Computed values

We ran DFT-r2SCAN on Au4MgY in F-43m, cubic and found that its bulk modulus K is 116 GPa.
When sphalerite ZnTe is calculated with r²SCAN+rVV10, the net spin moment is 0.00 μB per atom.
We ran DFT-r2SCAN on PtS2 in R-3m (gap: HSE06, wavelength: 589, thickness: 500) and found that its calculated Kane energy EP of the lowest direct interband transition is 0.97 eV.
We ran DFT-r2SCAN on GaMgDy in P-62m, hexagonal and found that its mass density is 6.38 g/cm³, its energy relative to competing phases is -51 meV/atom and its density of states at the Fermi energy is 0.11 per eV per atom.
We ran r²SCAN+rVV10 on the PdBa4P2 (2 1 1) surface in I-42d, tetragonal (remark: perhaps lowered by a distortion) and found that its surface energy is 0.67 J/m2.
When BaCaMgWN4 in P-1 is calculated with DD-r²SCANH with spin-orbit coupling, the calculated E_gap is 3.22 eV.
We ran DFT-HSE06 on YCrB2O6 in R-3, rhombohedral and found that its birefringence Δn (λ = 193 nm, HSE06 bands) is 0.169 and its n(193 nm, HSE06) is 2.24.
When Ti2Ba5N6 in P-1, triclinic is calculated with r²SCAN with the gap of HSE06, with independent particles, the maximum principal long-wavelength index of refraction is 2.55 and the single-oscillator energy E0 is 5.4 eV.
When Pd2Li3 in R-3m, rhombohedral is calculated with rev-vdW-DF2, the volume per atom is 13.7 Å³/atom.
We ran DFT-HSE06 on HfCeO4 in I41/a, tetragonal and found that its calculated Eg^dir is 3.59 eV.
In experiments on CuS (P63/mmc), the volume is 17.01 Å³/atom (diffraction). When CuS in F-43m, cubic is calculated with DFT-r2SCAN, the volume per atom is 17.2 Å³/atom.
When PdNb2Te6 in C2/m, monoclinic is calculated with r²SCAN+rVV10, the mass density is 7.15 g/cm³, the energy relative to competing phases is 9 meV/atom, the cohesive energy is 4.14 eV atom⁻¹ and the density of states at the Fermi energy is 0.25 per eV per atom.
When InAuZn2Te4 in I-4, tetragonal (temperature: 300) is calculated with Boltzmann equation in r²SCAN+rVV10, the κl,avg (300 K, phonon BTE, r2SCAN) is 1.04 W/m-K, the lattice thermal conductivity along the least conductive direction at 300 K (BTE, r2SCAN) is 0.88 W/m-K, the κL anisotropy (max/min) at 300 K from the r²SCAN phonon BTE is 1.27, the r2SCAN BTE mode-averaged phonon linewidth normalized by frequency at 300 K is 4.56 % and the relative coherence contribution to the lattice thermal conductivity at 300 K (BTE, r2SCAN) is 9.99 %.
We ran r²SCAN with the coupling to phonons on MgScB4 in Pmma, orthorhombic and found that its r2SCAN Sommerfeld coefficient is 2.48 mJ/(mol K²).
We ran r²SCAN+rVV10 on NbSbO4 in Pna21 and found that its ΔHf is -2.36 eV atom⁻¹.
We ran r²SCAN with independent particles and HSE06's gap on Y3Zr9Pt9Au3Sb14As2 in R3 and found that its spread in the absorption edge across light polarizations is 0.01 eV, its ion-clamped dielectric constant within the independent-particle approximation (IPA) is 23.78, its maximum theoretical power conversion efficiency (PCE) of a solar absorber layer 30 nm thick is 21.2 % and its optical absorption coefficient α at 589 nm is 65.67 per μm.
When V2MoTc in Fm-3m (spin-orbit: if heavy) is calculated with phonons alone in r²SCAN, at 300 K, the ρph(300 K) is 5.72 μΩ·cm and the electron mean free path λ at 300 K (r2SCAN, with any SOC correction) is 13.2 nm.
We ran DFT-r2SCAN on Ti9Ge2N8 in P-3m1, trigonal and found that its mass density is 5.66 g/cm³, its energy relative to competing phases is 33 meV/atom, its cohesive energy is 6.32 eV atom⁻¹ and its density of states at the Fermi energy is 0.38 per eV per atom.
We ran r²SCAN+U on WVO5 in P-1, triclinic and found that its maximum atomic magnetic moment μ_max is 0.71 μ_B, its magnetization is 0.00 T and its ferromagnetic stabilization energy relative to the lowest competing magnetic order is -4 meV per magnetic atom.
We ran DFT-r2SCAN on PtCoSi in F-43m, cubic and found that its bulk modulus K is 170 GPa.
We ran r²SCAN, intrinsic part, bands filled at 300 K on BiTe5 in Cmcm, orthorhombic and found that its spin Hall conductivity (r2SCAN) is 225 ħ/e S/cm and its r²SCAN intrinsic SHC for a spin current polarized along its flow direction is 211 ħ/e S/cm.
When NiMgH3 in Pm-3m, cubic is calculated with DFT-PBEsol, the volume per atom is 7.3 Å³/atom.
When AgTa3O8 in Ibam is calculated with DFT-HSE06, the calculated E_gap is 3.80 eV.
We ran DFT-HSE06 on Th3La2O9 in I-4m2, tetragonal (remark: without LO-TO splitting) and found that its ω_max(Γ) is 596 cm⁻¹.
Measurements on WO3 (monoclinic I (γ), P21/c) find a band gap of 2.71 eV (quasi-cubic-like crystals, nearly equal {002}, {200}, {020} facets). We ran DFT-HSE06 on WO3 in Aea2, orthorhombic and found that its calculated E_gap is 3.20 eV.
We ran DFT-r2SCAN on Bi7Sc8Se in Fm-3m, cubic and found that its phonon-limited resistivity at 300 K along the most conductive direction (r2SCAN) is 27.97 μΩ·cm, its ratio of the largest to the smallest principal resistivity calculated with r2SCAN is 1.00, its electron-phonon resistivity at 77 K in the Ziman approximation is 4.25 μΩ·cm, its r2SCAN phonon-limited TCR at 300 K is 0.363 % per K, its electron transport lifetime τtr at 300 K (Drude model, r2SCAN) is 22.7 fs and its unscreened plasma frequency ωp from the r²SCAN functional is 2.78 eV.
When Cu7La8O19 in P-1, triclinic is calculated with r²SCAN+U, the volume per atom is 13.1 Å³/atom.
Experiment gives TiNiO3 (R-3) an ordered moment of 2.25 μB (powder, for Ni, neutron diffraction) and a saturation moment per atom of 0.446 μB (in a saturating field, 1.5 K, pulsed-field magnetisation). When LiNbO3-type TiNiO3 is calculated with r²SCAN+U, the maximum atomic magnetic moment μ_max is 1.67 μ_B, the magnetization is 0.00 T and the ferromagnetic stabilization energy relative to the lowest competing magnetic order is -7 meV per magnetic atom.
When AlMg2CuTe4 in I-42m, tetragonal is calculated with r²SCAN+rVV10, the ΔHf is -0.69 eV atom⁻¹.
When delafossite LaCuO2 in R-3m is calculated with full matrix elements in PBEsol, on HSE06's bands, the μn computed using full matrix elements is 27 cm2/V·s.
We ran HSE06 with independent particles, at long wavelengths on NaLa2BiSeS in P-3m1 (wavelength: 248) and found that its zero-frequency refractive index n(0) from HSE06 bands in the IPA is 2.98 and its static birefringence Δn (HSE06, IPA) is 0.276.
We ran r²SCAN+rVV10 on TlInTe2 in R3m and found that its mass density is 6.42 g/cm³ and its cohesive energy is 2.83 eV atom⁻¹.